Calculated properties

Ga3AlAs4 (space group Amm2, No. 38) by PBE → lowest ω_opt(Γ) (< 0 if imaginary) 58.42 cm-1
In4Sb3As (space group P3m1, No. 156) by r²SCAN+rVV10 → density of states within about 0.2 eV of the Fermi energy 0.023 states/eV per atom
B2 TiFe, +2.4% biaxial strain parallel to (001) by PET-OMat-S (machine-learned potential) → strain energy per atom 17.31 meV per atom, average in-plane normal stress (+ tensile, − compressive) 8.738 GPa
BrF3 (space group Cmc21) by PBE+D3(BJ) → me* 1.48 mₑ
GeBi4Te7 (space group P-3m1, No. 164) by HSE06@PBE → calculated lowest direct bandgap 0.657 eV; vs experimental value: band gap = 0.21 eV (powder, temperature dependence of resistivity in the intrinsic region)
SnGeO4 (space group Pmn2_1, No. 31), +0.5% [100] uniaxial strain by PBE → volume 11 Å³/atom
NiCdO4 (space group Imma, No. 74) by LDA (remark: without LO-TO splitting) → highest optical phonon frequency at Γ 831 cm-1
TlO4F (space group F-43m) by PBE (remark: without LO-TO splitting) → highest optical phonon frequency at Γ 607 cm-1